Calculated properties

compound, symmetry, system, observed, functional, remark, result
SrTiO3, "P4mm, tetragonal", -, "SrTiO3 (perovskite, Pm-3m): smallest direct gap 3.75 eV (ellipsometry)", GW (G0W0@LDA), -, theoretical smallest direct gap 3.986 eV
NbTi3O8, "Pmm2, orthorhombic", +1.5% isotropic strain within the (100) plane, -, DFT (PBEsol), -, volume 17.6 Å³/atom
Cu3AsS4, "P-43m, cubic", -, Cu3AsS4 (Pmn21): volume 18.37 Å³/atom (diffraction), DFT (r2SCAN), -, volume 22.6 Å³/atom
MnS2, "Pnma, orthorhombic", "under biaxial strain of +1.6% in the (001) plane, other dimensions fixed", -, DFT (PBEsol), -, mean distance to the nearest neighbour 2.268 Å; shortest distance from S to its first shell of neighbours 2.246 Å; longest distance from S to its first shell of neighbours 2.325 Å
YNbO4, "P2_1, monoclinic", -, -, DFT (PBEsol), -, formation energy -3.22 eV/atom
Nb5MoN6, "Amm2, orthorhombic", -, -, PET-OMAD-S (machine-learned potential), -, bulk modulus 302 GPa
Hf6TaCo3C8, P6/mmm, -, -, DFT (PBE), -, net magnetic moment 0.16 μB/atom
CoAl7, P2/m, -, -, PET-OMAD-S (machine-learned potential), -, volume 14.8 Å³/atom
K2ZrO3, "Pnma, orthorhombic", under +4.5% shear between [001] and [010], -, DFT (PBEsol), -, mean electron effective mass 0.52 m_e
B1 CrN, -, -, "Young's modulus 400 GPa (B1-NaCl); CrN (Fm-3m): C11 540 GPa (film, X-ray diffraction strain analysis of a polycrystalline coating), Poisson's ratio 0.22 (film)", CHGNet 0.3.0 (machine-learned potential), not the ground state, shear modulus (Hill average) 44.74 GPa; Young's modulus (Hill average) 122.9 GPa; elastic constant C11 264.7 GPa; elastic constant C12 111.2 GPa; elastic constant C44 30.68 GPa; Poisson's ratio (Hill average) 0.374
MgHg3S4, Amm2, -, -, DFT (PBE), doubtful, lattice constant b 8.360 Å; lattice constant c 11.79 Å; mean distance from the Hg site to its 4 nearest neighbours 2.584 Å
WSeO6, P21, -, -, PET-OMat-S (machine-learned potential), without LO-TO splitting, highest zone-center phonon frequency 937 cm-1